crystal  space group  case  expt.  method  remark  result
ordered Mg₀.₅Cd₀.₅S  R3m, No. 160  +1% strain along [0001], no Poisson relaxation  -  G0W0+BSE  -  n at 589 nm including e–h interaction 2.328
MnP-type VS  -  +2.25% [001]/[100] shear strain  -  PET-OMAD-S (machine-learned potential)  without LO-TO splitting  highest-frequency Γ mode without LO–TO splitting 413 cm-1
NiNbVO₆  P1, No. 1  -  -  RPA@r2SCAN  doubtful: it includes the strain energy of another functional's geometry  formation energy -2.18 eV atom⁻¹
BiSb₃SeTe₅  R3m, No. 160  -  -  r2SCAN+D3(BJ)  -  cell volume per atom 32.3 Å³ per atom
ZnSe  P3m1, No. 156  (0001) in-plane biaxial strain of +1%  unstrained ZnSe (F-43m): volume = 22.55 Å³/atom (diffraction)  Stillinger-Weber (force field)  -  cell volume per atom 23.0 Å³ per atom
NbRuIrMo  Pmmm, No. 47  constrained to the NbRuIrCo lattice  -  r2SCAN  -  mean nearest-neighbor separation 2.674 Å; mean Mo-site bond distance (CN = 12) 2.692 Å
VRh  Cmmm, No. 65  -  -  MS2  -  DOS near E_F (about ±0.2 eV) 0.573 states/eV per atom; ⟨v_F⟩ 3.135 10⁵ m/s
Ga₂AsPSe₆Te₂  P1, No. 1  -  -  vdW-DF-cx  doubtful: it includes the strain energy of another functional's geometry  formation energy -0.14 eV atom⁻¹
In₂AlGa₃P₆  P1, No. 1  -  -  optB88-vdW  doubtful: it includes the strain energy of another functional's geometry  formation energy -0.40 eV atom⁻¹
ordered Mg₀.₅Hg₀.₅Te  P4̄m2, No. 115  ε_biax = +1% in the (001) plane, all other strains zero  -  vdW-DF3-opt1  -  calculated electronic band gap 0.50 eV
Cs₃Ag₂Cl₂Br₃  I4/mmm, No. 139  -2% axial strain in the [110] direction  -  r2SCAN  -  cell volume per atom 37.0 Å³ per atom
SrIr3B2  P6/mmm  -  -  AM05+U  -  cell volume per atom 13.5 Å³ per atom
Be₂CdHgSe₄  I4̄, No. 82  -  -  PET-OMat-S (machine-learned potential)  -  cell volume per atom 22.8 Å³ per atom
SrMgAgAl₂  Imm2, No. 44  -  -  HSE06  -  calculated electronic band gap 0.00 eV
InAl3N4  Pm  -  -  DD-RSH-CAM  -  calculated electronic band gap 3.86 eV
CoCu₅  P4/mmm, No. 123  constrained to the CoPt₅ lattice  -  HSE06  doubtful: the run may have ended in a false, metastable or unconverged electronic or spin state  lowest optical phonon frequency at Γ (imaginary shown as negative) -71.13 cm-1
Zr₂PtPd  Amm2, No. 38  -  -  HISS  -  DOS near E_F (about ±0.2 eV) 0.350 states/eV per atom; ⟨v_F⟩ 4.734 10⁵ m/s
zircon-type HfSiO₄  -  -  formation enthalpy = -2050.6 kJ/mol (hafnon (zircon structure), 298 K, drop solution calorimetry)  r2SCAN  -  formation energy -3.53 eV atom⁻¹
TiB₃  C2/m, No. 12  -  -  r2SCAN  -  cell volume per atom 8.5 Å³ per atom
Ag2ZnGeS3Te  Cm  -  -  DD-r2SCANH  -  calculated minimum direct band gap 1.248 eV
β-Ga₂O₃  C2/m, No. 12  -  band gap = 4.8 eV  HSE06  -  calculated electronic band gap 4.11 eV
HfZrGeP  R3m, No. 160  -  -  r2SCAN  -  formation energy -1.03 eV atom⁻¹
HfRePtSe6  P3m1  -  -  LDA  -  total magnetic moment per atom 0.08 μB per atom
PtTe  R3̄m, No. 166  (0001) in-plane biaxial strain of +1.6%  unstrained PtTe (R-3m): band gap = 0 eV (a metal, no gap)  HSE06+D3(BJ)  -  calculated electronic band gap 0.00 eV